Within PBEsol, InGa2N3 [P3m1] is found to have a conduction-band effective mass of 0.07 m_0.

Cd3In [Immm] (-1.6% axial strain in the [100] direction) was studied in PBEsol, where its mean density of states in a window of roughly ±0.2 eV centred on E_F equals 0.320 states/eV per atom, its average Fermi velocity equals 12.45 10⁵ m/s and its uniaxial normal stress (compression negative) equals -1.887 GPa.

In2CH2 [I-4m2] was studied in PET-OMAD-S (machine-learned potential) (remark: without LO-TO splitting), where its maximum zone-center phonon frequency (no LO-TO splitting) equals 1322 1/cm.

Within PBE, FeBiAsS [P4/nmm] is found to have a mean atomic volume of 21 Å^3/atom.

Within HSE06, epsilon-FeSi [P213] (-0.5% biaxial strain in the (111) plane) (remark: doubtful: the step to a band edge, which was taken from another method's bands, may not hold here) is found to have a theoretical bandgap of 1.4 eV. In experiments on unstrained FeSi (cubic B20, P213), the band gap is 0.07 eV (single crystal, 10 K, infrared reflectivity with Kramers-Kronig analysis).

Within r2SCAN, GaAlP2 [P-4m2] (at 4.5 GPa) is found to have a length of lattice vector a of 3.808 angstrom, a c of 5.380 angstrom, a calculated density of 3.377 g/cm^3, a mean nearest-neighbour (NN) spacing of 2.331 angstrom, a minimum first-shell coordination distance d_min of P of 2.331 angstrom and a longest center-to-vertex distance in the P coordination polyhedron of 2.331 angstrom.

Within PBEsol, CdBe2Te3 [C222] is found to have a formation energy from the elements of -0.2 eV atom⁻¹.

Mg2LaNi9 [R-3m] (+0.5% biaxial strain in the (0001) plane) was studied in PBEsol, where its mean atomic volume equals 13 Å^3/atom.

Li2Bi2SO3 [Imm2] was studied in r²SCAN+D3(BJ), where its mean atomic volume equals 19 Å^3/atom.

Within PBEsol, InGa2Al3As6 [Pm] is found to have a formation energy from the elements of -0.3 eV atom⁻¹.

Within PBE, hcp silver [P6_3/mmc] (remark: without LO-TO splitting) is found to have a maximum zone-center phonon frequency (no LO-TO splitting) of 155 1/cm.

lanthanum silver oxysulfide [P3m1] (+3.6% axial strain in the [1-100] direction) was studied in PBE, where its theoretical E_g^dir equals 0.244 eV.

ScY2AlO6 [P-6m2] (lattice fixed to that of ScIn2AlO6) was studied in MACE-MPA-0+D3(BJ) (machine-learned potential), where its c44 equals 94.07 GPa, its Poisson's ratio ν_H in the Hill approximation equals 0.338, its polycrystalline longitudinal sound velocity equals 7.997 km/s, its polycrystalline shear wave velocity equals 3.959 km/s and its Debye temperature from elastic constants equals 577.1 K.

Au [Fm-3m] was studied in EAM (force field), where its mean atomic volume equals 17 Å^3/atom. As measured, Au (Fm-3m) has a volume of 16.88 Å³/atom (293 K, diffraction).

Within LDA, orthorhombic indium monosulfide ((001) biaxial strain, ε = -2.25%) is found to have a theoretical bandgap of 0.8 eV. Experiment gives unstrained InS (orthorhombic, Pnnm) a band gap of 2.11 eV (single crystal, 10 K, optical absorption).

Within MACE-MPA-0 (machine-learned potential), K2ClI [P4/mmm] is found to have a mean atomic volume of 40 Å^3/atom.